Computed values

Within HSE, ordered AgGaTe0.5S1.5 (#5) is found to have a theoretical least direct gap of 1.91 eV and a theoretical band gap with spin-orbit coupling of 1.86 eV. scandium orthoaluminate perovskite was studied in HSE, where its theoretical least direct gap equals 6.75 eV. Within HSE, ordered CuAlTe0.5S1.5 (#5) is found to have a theoretical least direct gap of 2.38 eV. Within HSE, Ba5InIr4O18 (#1) is found to have a theoretical least direct gap of 1.67 eV. Within HSE, Sr3PtSb2 (Pnma) is found to have a theoretical least direct gap of 0.40 eV and a theoretical band gap with spin-orbit coupling of 0.39 eV. Within HSE, KCuHfTe3 (#11) is found to have a theoretical least direct gap of 0.58 eV and a theoretical band gap with spin-orbit coupling of 0.38 eV. Within HSE, BaMgSi (#62) is found to have a theoretical least direct gap of 0.36 eV. SmBi3O6 (R-3) was studied in HSE (remark: 4f levels left out), where its theoretical least direct gap equals 3.61 eV and its theoretical band gap with spin-orbit coupling equals 3.18 eV. Within HSE, TlAgSe (Pnma) is found to have a theoretical least direct gap of 1.22 eV and a theoretical band gap with spin-orbit coupling of 0.91 eV. Within HSE, orthorhombic bismuth chromite is found to have a theoretical least direct gap of 3.55 eV, a density of 8.90 g/cm³ and an energy above competing phases of 43 meV/atom. As measured, BiCrO3 (perovskite, C2/c) has a density of 8.715 g/cm³ (from unit-cell volume). Pb4SBr6 (#8) was studied in HSE, where its theoretical least direct gap equals 3.01 eV. Bi2Sb2Te3Se3 (R3m) was studied in HSE, where its theoretical least direct gap equals 0.54 eV. Mg2NiO3 (#12) was studied in r²SCAN, where its theoretical least direct gap equals 3.09 eV. Y6Al2SiS14 (P3) was studied in HSE, where its theoretical least direct gap equals 3.59 eV and its theoretical band gap with spin-orbit coupling equals 3.38 eV. Within r2SCANh, Bi2Si2O7 (#12) is found to have a theoretical least direct gap of 3.49 eV, a theoretical band gap with spin-orbit coupling of 2.97 eV, a density of 6.42 g/cm³ and an energy above competing phases of 60 meV/atom. K2Bi8Se13 (#12) was studied in HSE, where its theoretical least direct gap equals 1.51 eV and its theoretical band gap with spin-orbit coupling equals 0.74 eV. As measured, K2Bi8Se13 (β, P21/m) has an optical gap of 0.54 eV (approximate value, optical). InGa2Sb3 (Cc) was studied in HSE, where its theoretical least direct gap equals 0.65 eV and its theoretical band gap with spin-orbit coupling equals 0.40 eV. Within HSE, CuCd2AlSe4 (#82) is found to have a theoretical least direct gap of 1.68 eV and a theoretical band gap with spin-orbit coupling of 1.60 eV. HfZr2N4 (#62) was studied in HSE, where its theoretical least direct gap equals 1.98 eV and its theoretical band gap with spin-orbit coupling equals 1.98 eV. sodium lithium carbonate (NaLiCO3) (#189) was studied in HSE, where its theoretical least direct gap equals 6.32 eV. RbSb2Se4 (P-1) was studied in HSE, where its theoretical least direct gap equals 2.02 eV and its theoretical band gap with spin-orbit coupling equals 1.58 eV. Within HSE, RbBaTaS4 (#62) is found to have a theoretical least direct gap of 3.42 eV and a theoretical band gap with spin-orbit coupling of 3.41 eV. Within HSE, Li3Ca2SbO6 (Fddd) is found to have a theoretical least direct gap of 5.14 eV, a density of 3.77 g/cm³ and an energy above competing phases of 29 meV/atom. Within HSE, ordered Cd0.25Zn0.75O (#156) is found to have a theoretical least direct gap of 1.75 eV, a density of 5.97 g/cm³ and an energy above competing phases of 42 meV/atom. When Cd0.25Zn0.75O (alloy, P63mc) is measured, the band gap is 2.46 eV (film, near-band-edge luminescence). Sc4C3 (#220) was studied in r2SCANh, where its theoretical least direct gap equals 1.04 eV, its density equals 3.84 g/cm³ and its energy above competing phases equals -48 meV/atom. CuNiPdO4 (Imma) was studied in r2SCANh, where its theoretical least direct gap equals 0.90 eV, its density equals 6.55 g/cm³ and its energy above competing phases equals 33 meV/atom. Within HSE, SrIrO4 (#15) is found to have a theoretical least direct gap of 1.92 eV. Within r2SCAN+rVV10, Ti3Sn5S12 (Pm) is found to have a theoretical least direct gap of 0.50 eV. Within HSE, CuIn2AsTe2 (#44) is found to have a theoretical least direct gap of 0.52 eV and a theoretical band gap with spin-orbit coupling of 0.36 eV. Within HSE, Ga4SnSb2Se (#121) is found to have a theoretical least direct gap of 0.56 eV, a theoretical band gap with spin-orbit coupling of 0.43 eV, a density of 5.35 g/cm³ and an energy above competing phases of 45 meV/atom. Within HSE, Ba8Sb4H2O (#139) is found to have a theoretical least direct gap of 1.14 eV. ZnInAsTe (#160) was studied in HSE, where its theoretical least direct gap equals 1.01 eV and its theoretical band gap with spin-orbit coupling equals 0.80 eV.